Calculated properties

cubic cadmium selenide in F-43m, #216, -0.8% strain applied along the [001] axis by HSE06@PBE → calculated band gap 1.35 eV; vs observed: unstrained CdSe (zincblende, F-43m): band gap = 1.7 eV (300 K)
ordered Ba0.375Sr0.625 in I4/mmm, #139 by DFT (r2SCAN) → density 2.915 g/cm³, mean distance to the nearest neighbour 4.391 Å, lattice constant a 8.782 Å, lattice constant c 12.56 Å, mean distance from Sr to its 12 nearest neighbours 4.407 Å, mean distance from Ba to its 12 nearest neighbours 4.407 Å
Mg6BiAs3 in Cm, #8 by DFT (LDA) → calculated band gap 0.49 eV
ordered HgS0.5Te0.5 in P3m1, #156, in the Cd2STe lattice by DFT (PBEsol) → calculated band gap 0.00 eV
ScAuO2 in P63/mmc, #194 by DFT (PBEsol) → hole mass (harmonic mean over directions) 0.600 m_e
KSnP in P63mc by DFT (PBEsol) → hole mass (harmonic mean over directions) 0.384 m_e, shear modulus (Hill average) 20.06 GPa, Young's modulus (Hill average) 49.61 GPa, elastic constant C11 68.06 GPa, elastic constant C12 20.40 GPa
Mo2CSi in P-6m2, #187 by DFT (r2SCAN) (remark: without LO-TO splitting) → top optical phonon 595 cm-1
cadmium telluride, ε_biax = +1% in the (001) plane by DFT (PBEsol) → density 5.787 g/cm³, mean distance to the nearest neighbour 2.818 Å, shortest distance from Te to its first shell of neighbours 2.818 Å, longest distance from Te to its first shell of neighbours 2.818 Å, strain normal to the (001) plane -1.363 %; vs observed: unstrained CdTe (cubic, F-43m): density = 5.85 g/cm³
gallium antimonide by optB88-vdW → volume 30.5 Å³/atom
nickeline (nickel arsenide) in P63/mmc, #194 by DFT (PBEsol) → lattice constant a 3.600 Å, lattice constant c 4.940 Å, density 8.003 g/cm³, mean distance to the nearest neighbour 2.418 Å, shortest distance from As to its first shell of neighbours 2.418 Å, longest distance from As to its first shell of neighbours 2.418 Å; vs observed: a = 3.618, c = 5.034 Å (niccolite, 298 K, X-ray diffraction), density = 7.78 g/cm³ (nickeline, specific gravity)
NiAl in P-6m2, on the lattice of TiAl by DFT (PBEsol) → density of states within about 0.2 eV of the Fermi level 0.739 states/eV per atom, mean Fermi velocity 3.797 10⁵ m/s, largest spin moment on one atom 0.000 μB, Drude plasma energy (mean over directions) 4.815 eV, Drude plasma energy (in the basal plane) 3.988 eV, Drude plasma energy (along c) 6.144 eV
CaZn2Sb2 in P-3m1, #164, ε_biax = -1% in the (0001) plane by DFT (r2SCAN) → volume 25.1 Å³/atom; vs observed: unstrained CaZn2Sb2 (P-3m1): volume = 25.50 Å³/atom (diffraction)
gallium phosphide, ε_biax = -0.75% in the (001) plane by DFT (PBE) (remark: doubtful) → mean electron mass 0.10 m_e; vs observed: unstrained GaP (zincblende, F-43m): electron mass = 0.35 m_e
InAlSi in F-43m, #216, in the LiAlSi lattice by DFT (r2SCAN) → density of states within about 0.2 eV of the Fermi level 0.336 states/eV per atom, mean Fermi velocity 9.354 10⁵ m/s
AlB2-type TaB2 in P6/mmm, -1% biaxial strain in the (11-20) plane by DFT (PBE) → density of states within about 0.2 eV of the Fermi level 0.335 states/eV per atom, mean Fermi velocity 8.713 10⁵ m/s, energy relative to the unstrained cell 3.544 meV/atom, mean in-plane stress, positive in tension -6.490 GPa
B1 lithium chloride, external pressure of 2.5 GPa by DFT (PBE) → volume 15.9 Å³/atom; vs observed: LiCl (Fm-3m) at ambient pressure: volume = 17.00 Å³/atom (diffraction)
TiWRuIr in P4mm, #99 by DFT (LDA) (remark: doubtful: it includes the strain energy of another functional's geometry) → energy of formation -0.18 eV/atom
wurtzite ZnS in P63mc, at 4 GPa by DFT (PBEsol) → shear modulus (Hill average) 33.05 GPa, Young's modulus (Hill average) 89.00 GPa, elastic constant C11 142.6 GPa, elastic constant C12 78.61 GPa, elastic constant C13 64.15 GPa; vs observed: ZnS (P63mc) at ambient pressure: shear modulus = 33.3 GPa (single crystal), Young's modulus = 87.3 GPa (single crystal), C11 = 131.2 GPa, C12 = 59 GPa (single crystal, ultrasonic), C13 = 50.9 GPa
LiIrAl2 in Fm-3m by DFT (PBEsol) → density 7.805 g/cm³, mean distance to the nearest neighbour 2.596 Å, lattice constant a 5.995 Å, mean distance from the Al site to its 8 nearest neighbours 2.596 Å; vs observed: a = 6.006 Å (diffraction)
ordered Ba0.25Sr0.75S in Pm-3m, #221 by DFT (r2SCAN) → hole mass (harmonic mean over directions) 0.582 m_e, shear modulus (Hill average) 32.26 GPa, Young's modulus (Hill average) 79.77 GPa, highest zone-centre vibration of the computed cell 234.0 cm⁻¹, energy of mixing from BaS and SrS in the Fm-3m structure 31.01 meV/atom, Poisson's ratio (Hill average) 0.236
tetragonal tungsten monoboride by DFT (PBEsol) → density of states within about 0.2 eV of the Fermi level 0.306 states/eV per atom, shear modulus (Hill average) 217.0 GPa, Young's modulus (Hill average) 542.7 GPa, elastic constant C11 591.5 GPa, elastic constant C12 247.0 GPa, elastic constant C13 243.9 GPa; vs observed: WB (β, orthorhombic Bf CrB-type, Cmcm): Young's modulus = 608 GPa
ScAuGa in P63mc, #186 by DFT (r2SCAN) → density 9.422 g/cm³, mean distance to the nearest neighbour 2.681 Å, lattice constant a 4.393 Å, lattice constant c 6.573 Å, mean distance from the Ga site to its 10 nearest neighbours 2.876 Å
CuRu3Al2 in P-3m1 by optB88-vdW → density of states within about 0.2 eV of the Fermi level 1.142 states/eV per atom
KO3Cl phase II in R3m, #160 by DFT (PBEsol) → bulk modulus 16 GPa
CrB-type niobium monoboride by RPBE → density of states within about 0.2 eV of the Fermi level 0.245 states/eV per atom, mean Fermi velocity 5.757 10⁵ m/s
AuGa2 in Fm-3m, #225 by DFT (PBEsol) → density of states within about 0.2 eV of the Fermi level 0.307 states/eV per atom, mean Fermi velocity 11.19 10⁵ m/s, shear modulus (Hill average) 19.02 GPa, Young's modulus (Hill average) 53.20 GPa, elastic constant C11 102.7 GPa, elastic constant C12 79.48 GPa
InGaBP3 in Imm2, #44 by hybrid DFT (HSE06) → calculated band gap 1.17 eV
SrAlGe in P-6m2 by r2SCAN+rVV10 → resistivity times mean free path, ρλ (in the basal plane) 17.30 10⁻¹⁶ Ω m², resistivity times mean free path, ρλ (along c) 26.96 10⁻¹⁶ Ω m²
Sn7Ge in P-43m by WC → calculated band gap 0.00 eV
YAlN2 in P3m1, #156, ε_biax = +1.5% in the (0001) plane by PBEsol+SOC → mean electron mass 0.24 m_e
cubic perovskite cesium cadmium fluoride, ε_biax = +2% in the (001) plane by DFT (LDA) → energy relative to the unstrained cell 6.462 meV/atom, mean in-plane stress, positive in tension 2.922 GPa
SnSi7 in P-4m2 by PET-OMat-S (machine-learned potential) → volume 22.1 Å³/atom